Simulation summary

Q: What does r2SCAN give for arsenopyrite-type RuSbTe (remark: without LO-TO splitting)?
A: The top zone-centre optical mode is 255 1/cm.

Task: estimate the r2SCAN+rVV10 result for CsPbI3 (P63/mmc).
Answer: minimum optical vibrational frequency -15 1/cm and highest phonon frequency 125 1/cm

Task: estimate the r2SCAN+rVV10 result for KSnAs (P63mc).
Answer: calculated Kane parameter Ep for the transition across the lowest direct bandgap 1.75 eV and calculated absorption onset relative to the band gap 0.51 eV

Q: What does r2SCAN+rVV10, averaged at 300 K give for In₃AsSe₃ (No. 186)?
A: The average hole effective mass is 0.74 m_0.

Task: estimate the r2SCAN result for the Zr-Rh compound Zr₁₃Rh₇ (No. 156).
Answer: signed spin polarisation of the current (majority +, minority −) 0.0 %, lowest Drude plasma frequency in any crystal direction 1.32 eV, intraband plasma frequency maximised over crystal directions 1.52 eV, resistivity–mean free path product 34.5 10⁻¹⁶ Ω m², (ρλ)_min (best transport axis) 29.0 10⁻¹⁶ Ω m² and (ρλ)_max (worst axis) 38.1 10⁻¹⁶ Ω m²

Task: estimate the r2SCAN result for Li₂AuSb (lithium gold antimonide) (No. 216).
Answer: mass density 7.83 g/cc, E_compound − E_competing phases 6 meV per atom, energy of cohesion 2.85 eV atom⁻¹ and density of states at the Fermi level 0.05 per eV per atom

Task: estimate the HSE06 result for LiIBr2 (P42/m).
Answer: calculated band gap Eg 2.57 eV

Task: estimate the r2SCAN result for Li₄AgF₅ (lithium silver fluoride) (No. 12).
Answer: enthalpy of formation -2.72 eV atom⁻¹

Q: What does r2SCAN give for the Yb-Cu compound YbCu₅ (No. 191)?
A: The electrical resistivity due to phonon scattering at 300 K in the direction of highest conductivity, calculated with r²SCAN is 4.76 uOhm cm, the r2SCAN electrical resistivity anisotropy ratio (max/min) is 2.04, the ρph(77 K) from Ziman's formula with r2SCAN is 1.28 uOhm cm and the temperature coefficient of resistivity (TCR) due to electron-phonon scattering at 300 K, calculated with r2SCAN is 0.355 % per K.

Task: estimate the phonons alone in r2SCAN, at 300 K result for Li2AgAl5 (P4/mmm).
Answer: electronic mean free path ℓ at T = 300 K calculated with r²SCAN 15.8 nm

Q: What does r2SCAN give for Ag₃PSe₄ (No. 31)?
A: The mass density is 5.71 g/cc and the energy of cohesion is 2.92 eV atom⁻¹.

Q: What does PBE give for the Y-Sc-Fe compound YScFe₄ (No. 216)?
A: The net magnetization is 0.97 μ_B/atom.

Q: What does r2SCAN+rVV10 give for Hf₂CuGaSb₂ (hafnium copper gallium antimonide) (No. 115)?
A: The enthalpy of formation is -0.23 eV atom⁻¹.

Task: estimate the r2SCAN result for β-K₂Te₂ (No. 194).
Answer: ion-clamped dielectric constant 4.64

Task: estimate the r2SCAN result for NiAs-type TiSe.
Answer: mean atomic volume 18.1 Å^3/atom
In the lab, TiSe (P63/mmc) shows a volume of 17.06 Å³/atom (diffraction).

Q: What does r2SCAN+rVV10 give for LiSrIn2 (P4/mmm)?
A: The enthalpy of formation is -0.30 eV atom⁻¹.

Task: estimate the r2SCAN result for KZnP (potassium zinc phosphide) (No. 194).
Answer: large-polaron mass m_pol (holes) 0.583 m_0, hole Fröhlich coupling constant α 0.84, hole Fröhlich polaron binding energy E_pol 25.3 meV, mean longitudinal optical phonon energy ħω_LO 31 meV, clamped-ion dielectric constant ε∞ for polaron modeling 6.86 and static dielectric constant used in the polaron calculation 10.3

Task: estimate the r2SCAN result for YAgO₂ (yttrium silver oxide) (No. 166).
Answer: conduction-band density of states effective mass 0.70 m_0, minimum directional electron effective mass 0.39 m_0, heaviest principal electron mass 0.98 m_0, CB to CB+1 separation ΔE at the CBM k-point 3.33 eV, density of states effective mass of holes mdh 8.97 m_0 and minimum eigenvalue of the hole effective-mass tensor 1.34 m_0

Q: What does r2SCAN+rVV10 give for RbSbCl₆ (No. 15)?
A: The net magnetization is 0.00 μ_B/atom.

Task: estimate the r2SCAN result for Sr₃RuC₄N₄ (No. 1).
Answer: ion-clamped dielectric constant 5.14

Task: estimate the PBEsol result for ZrCd (P4/mmm).
Answer: mean atomic volume 20.6 Å^3/atom

Q: What does HSE06 give for MgSb₂O₆ (No. 162)?
A: The mean atomic volume is 11.7 Å^3/atom.
As measured, MgSb2O6 (P42/mnm) has a volume of 10.97 Å³/atom (diffraction).

Task: estimate the r2SCAN+rVV10 result for the Cs-Au compound CsAu (No. 63).
Answer: calculated band gap Eg 0.26 eV
As measured, CsAu (CsCl type, Pm-3m) has an optical gap of 2.6 eV (298 K).

Task: estimate the HSE06 result for Tl₂PbS₂ (thallium lead sulfide) (No. 164).
Answer: calculated Eg^dir 0.80 eV